Calculated properties

According to MACE-MPA-0 (machine-learned potential), Ti4AlC2S [P-6m2] has a lowest optical phonon frequency at Γ (imaginary shown as negative) of 111.6 1/cm.
At the PET-OMat-S (machine-learned potential) level, Ta3W2Ti [P4/mmm] shows a lowest optical phonon frequency at Γ (imaginary shown as negative) of 60.82 1/cm.
At the r2SCAN level, RbAgZnS2 [C2/c] (on the lattice of RbNaZnS2) (remark: without LO-TO splitting) shows a highest Γ-point phonon frequency of 298 1/cm.
At the PBEsol level, HfTaPt4 [Pmmm] shows a bulk elastic modulus of 246 GPa.
According to rVV10, TiPd2Zn3 [P4mm] has an average DOS within approximately ±0.2 eV of the Fermi level of 0.540 states/eV per atom, a spin polarization around the Fermi energy of -7.80 % and a maximum atom-resolved spin moment of 0.414 μ_B.
According to PBEsol, TiNiSi4 [R-3m] (remark: without LO-TO splitting) has a highest Γ-point phonon frequency of 418 1/cm.
At the LDA level, Zr2Ta2Rh [I4/mmm] shows a formation energy from the elements of -0.33 eV/atom.
At the r²SCAN+D3(BJ) level, GaPS2Se2 [C2] shows a calculated lowest direct bandgap of 2.315 eV.
According to PBEsol, Mo3IrCuAl3 [P3m1] (remark: without LO-TO splitting) has a highest Γ-point phonon frequency of 376 1/cm.
At the MACE-MPA-0 (machine-learned potential) level, Ru5Cu3 [Amm2] shows an atomic volume of 13.1 A^3/atom.
According to mBEEF, PtPd5 [Cmmm] has an average DOS within approximately ±0.2 eV of the Fermi level of 1.844 states/eV per atom.
According to rev-vdW-DF2, GePtS2Se2 [Imm2] has an atomic volume of 21.8 A^3/atom.
According to BEEF-vdW, MgTl2Se4 [R-3m] (remark: doubtful: the pseudopotential, basis or grid may have caused an error; without LO-TO splitting) has a highest Γ-point phonon frequency of 211 1/cm.
According to PBEsol, Mg2HgZn3Te6 [P3m1] has a lowest optical phonon frequency at Γ (imaginary shown as negative) of 18.78 1/cm.
According to HSE06+D3, ZnSe [P6222] has an atomic volume of 20.5 A^3/atom. Experiment gives ZnSe (F-43m) a volume of 22.55 Å³/atom (diffraction).
According to r2SCAN, KSe [P63/mmc] has a calculated band gap Eg of 1.28 eV.